DFT results

According to r2SCAN, trigonal BaCaCu$_{2}$P$_{2}$ [P-3m1] has a near-Fermi-level density of states (DOS, window half-width ≈ 0.2 eV) of 0.154 states/eV per atom. At the HSE06 level, rhombohedral CuAl$_{4}$ [R-3m] shows a bulk modulus K of 92 GPa. According to rVV10, trigonal HfSn$_{3}$S$_{3}$Se$_{5}$ [P3m1] (uniaxially strained by +1% along [11-20]) has a lowest zone-centre optic mode frequency (negative when imaginary) of 14.55 cm-1. According to r²SCAN+D4, 9R-BaSiO$_{3}$ has a calculated min. direct gap of 4.674 eV. According to r²SCAN+D3(BJ)-ATM, monoclinic ScAlO$_{3}$ [P2$_{1}$/m] has an E$_{form}$ of -3.58 eV per atom. At the HSE06 level, rhombohedral Y$_{6}$MoO$_{12}$ [R-3] (uniaxially strained by +3% along [11-20]) shows a calculated min. direct gap of 3.713 eV. At the HSE06 level, monoclinic Cs$_{3}$KAu$_{2}$AsP [Pm] ((001) in-plane biaxial strain of +1%) shows a calculated electronic band gap of 1.47 eV. According to LDA, half-Heusler LiZnP has a V/N of 14.7 Å³ per atom. As measured, LiZnP (F-43m) has a volume of 16.08 Å³/atom (diffraction). At the HSE06 level, YScV2O8 [I-4] (remark: doubtful: it includes the strain energy of another functional's geometry) shows a mixing energy relative to ScVO$_{4}$ and YVO$_{4}$ in the I41/a structure of 12.85 meV per atom. According to r2SCAN, rhombohedral TeO$_{3}$ [R-3c] ((10-10) in-plane biaxial strain of +1.6%) has a calculated electronic band gap of 1.72 eV. In experiments on unstrained TeO3 (VF3-type rhombohedral (phase I, beta-TeO3), R-3c), the band gap is 3.25 eV (powder). At the HSE06 level, Na2YBiTe4 [P2/m] (-2% biaxial strain in the (100) plane) shows a calculated min. direct gap of 2.122 eV. According to HSE06, tetragonal Ti$_{4}$O$_{5}$ [I4/m] has a near-Fermi-level density of states (DOS, window half-width ≈ 0.2 eV) of 0.301 states/eV per atom.